Simulation summary

Ta2As (Pnnm) by DFT (r2SCAN) => bulk modulus B_0 209 GPa
Ba4AgZr3O12 (Im-3m) by DFT (r2SCAN) => reflectivity at 450 nm 12 %, reflectivity at 550 nm 7 %, reflectivity at 633 nm 14 %, reflectivity at 650 nm 16 %
barium gadolinium molybdenum oxide (Ba₂GdMoO₆) (C2/m) by hybrid DFT (HSE06) => maximum absolute local magnetic moment on Gd (atomic-sphere integration) 6.85 Bohr magnetons, maximum absolute local magnetic moment on Mo (atomic-sphere integration) 0.50 Bohr magnetons
Fe-Ni-Ir compound Fe₂NiIr (Pmmm) by DFT (r2SCAN) => ⟨q_Bader⟩(Fe) 0.59 e, ⟨q_Bader⟩(Ni) -0.23 e, ⟨q_Bader⟩(Ir) -0.95 e
lanthanum iridium silver germanide (La₂IrAgGe₄) (Amm2) by DFT (r2SCAN) => average imaginary part of the interband relative permittivity (800–2500 nm) 36
BiIBr4 (C2/c) by r2SCAN+rVV10 => average volume of bismuth atoms by Bader partitioning 22.0 Å³, average volume of iodine atoms by Bader partitioning 43.5 Å³, average volume of bromine atoms by Bader partitioning 36.9 Å³
AlCu₂GeTe₄ (I4̄2m) by r2SCAN+rVV10 => bulk modulus B_0 53 GPa
V₂CuAg₂BaO₈ (P1̄) by DFT (r2SCAN) => total magnetic moment per atom 0.0 μ_B/atom
Co-Pt-Zn compound CoPt₅Zn₄ (P4/mmm) by DFT (r2SCAN) => DOS at E_F 0.31 per eV per atom
strontium aluminum sulfide (SrAl₂S₄) (Fddd) by r2SCAN shifted to the HSE06 gap => E_onset (direct absorption, α = 1/μm) 5.11 eV, theoretical E_onset − E_g 0.30 eV, E_onset (direct absorption, α = 10/μm) 5.64 eV, linear absorption coefficient (direct transitions, 589 nm) 0.00 per μm, ideal solar cell efficiency η (thickness L = 0.5 μm, direct absorption) 0.0 %
SrSeO₃ (Pnma) by DFT (r2SCAN) => C44 35.0 GPa, C55 28.5 GPa, C66 14.5 GPa
Bi4O4I3Cl (Amm2) by r2SCAN+rVV10 => EFG V_zz (Cl) -4.33 ×10²¹ V/m², asymmetry parameter η of the Cl EFG tensor 0.27, magnitude of e²qQ/h at the Cl site 8.56 MHz, highest ν_NQR(Cl) 4.33 MHz
K3Ce2ZrS6 (C2/m) by r2SCAN+rVV10 => formation energy -2.0 eV per atom
lanthanum ruthenium gallium carbide (La₂Ru₂Ga₂C) (C2/m) by DFT (r2SCAN) => La 5d electron count per atom (filled states) 2.0, occupied La 5d band center relative to the Fermi level -2.33 eV, La 4f electron count per atom (filled states) 0.2, occupied La 4f band center relative to the Fermi level -1.74 eV, Ru 4d electron count per atom (filled states) 7.2, occupied Ru 4d band center relative to the Fermi level -2.46 eV
Zr4TiTe8 (R-3m) by r2SCAN+rVV10 => density of states at the Fermi energy including spin-orbit interaction 0.45 per eV per atom
Ba-Pd-Sn compound BaPd₂Sn (P6₃/mmc) by DFT (r2SCAN) => elastic shear modulus 23.7 GPa, Young's modulus E 62.7 GPa, negative ratio of transverse to axial strain 0.32, ρ_calc 7.48 g/cc, bulk modulus (K) 56.6 GPa, universal anisotropy index A^U 1.3
nickel iridium germanide (Ni₃IrGe₂) (Pmc2₁) by DFT (r2SCAN) => Ni 3d partial density of states at the Fermi level per eV per Ni atom 0.32, Ir 5d partial density of states at the Fermi level per eV per Ir atom 0.41, Ge 4s partial density of states at the Fermi level per eV per Ge atom 0.020, Ge 4p partial density of states at the Fermi level per eV per Ge atom 0.14
barium iron rhenium oxide (Ba₂FeReO₆) (I4/mmm) by DFT (r2SCAN) => site-averaged Fe spin moment (incl. induced contributions) 3 Bohr magnetons
thallium yttrium uranium sulfide (Tl₂YUS₄) (P2/m) by r2SCAN+rVV10 => electron density-of-states effective mass 1.6 mₑ, effective conduction band density of states (300 K) 5.2e+19 per cm³, ΔE to next CB (same spin) 0.09 eV, effective mass (holes) 0.70 mₑ, density-of-states mass m_d* for holes 2.8 mₑ, effective density of states in the valence band at 300 K 1.1e+20 per cm³
MgPd15In4 (P4/mmm) by DFT (r2SCAN) => formation energy -0.5 eV per atom
cubic perovskite NdAlO3 (Pm-3m) by DFT (r2SCAN) => average volume per atom 11 A^3/atom [observed: NdAlO3 (R-3c): volume = 10.69 Å³/atom (diffraction)]
Ni3Ga (P63/mmc) by DFT (r2SCAN) => total magnetic moment per atom 0.0 μ_B/atom [observed: Ni3Ga (Pm-3m): saturation moment per atom = 0.122 μB (doped with 1 at.% Fe; printed per Fe atom, magnetization)]
PdH₂Br₆ (C2/c) by hybrid DFT (HSE06) => theoretical smallest direct band-gap energy E_g,dir 1.74 eV, theoretical E_g^SOC 1.69 eV
cesium indium titanium iodide (Cs₂InTiI₆) (C2/m) by r2SCAN+U+rVV10 => effective mass of electrons 2.90 mₑ